DFT results

At the r2SCAN-L level, Nb3GaC2 [P63/mmc] shows a calculated band gap of 0.00 eV.
At the TM level, orthorhombic ordered Mo₀.₅W₀.₅Ge₂ [Cmmm] (under 12 GPa pressure) shows a calculated band gap of 0.00 eV.
According to r2SCAN0, monoclinic SrTaBr₇ [P2₁/m] (remark: doubtful: the cells may differ in a second way, such as a distortion that only some of them made, so their differences needn't come from the stated change) has a calculated band gap of 3.06 eV.
According to PBEsol+U, hexagonal Hf₄AuAsO₂ [P6̄m2] has a calculated band gap of 0.00 eV.
According to hybrid DFT (HSE06), A15 V₃Pt [Pm3̄n] (under 6 GPa pressure) has a calculated band gap of 0.00 eV. Experiment gives V3Pt (A15, Pm-3n) at ambient pressure a band gap of 0 eV (a metal, no gap).
According to HSE06+D3(BJ), orthorhombic InGaS₃ [Cmc2₁] (biaxial ε∥ = +2.4%, (010) plane) has a calculated band gap of 2.44 eV. Experimentally, unstrained InGaS3 (P61) has a band gap of 2.73 eV (imaging spectroscopic ellipsometry).
According to hybrid DFT (HSE06), orthorhombic SrHfSe₃ [Amm2] has a calculated band gap of 0.83 eV.
At the HSEsol level, orthorhombic ordered Ba₀.₅Ca₀.₅Mg₂Bi₂ [Cmme] shows a calculated band gap of 0.41 eV.
At the DFT (r2SCAN) level, Nb3Cr2 [P4/mmm] (on the lattice of W3Cr2) shows a calculated band gap of 0.00 eV.
According to AM05, rhombohedral Hf₃Ru₄Zn [R3̄m] ((0001) biaxial strain, ε∥ = +3%, ε⊥ = 0) has a calculated band gap of 0.00 eV.
According to r2SCAN+D3(BJ), trigonal SnPt₄S₃Se₇ [P3m1] (biaxial ε∥ = -0.75%, (0001) plane) has a calculated band gap of 0.37 eV.
At the DFT (LDA) level, rhombohedral ordered Ca₂AsCl₀.₅I₀.₅ [R3̄m] (R3̄m ordered phase, 40% dissimilar pairs) shows a calculated band gap of 1.56 eV.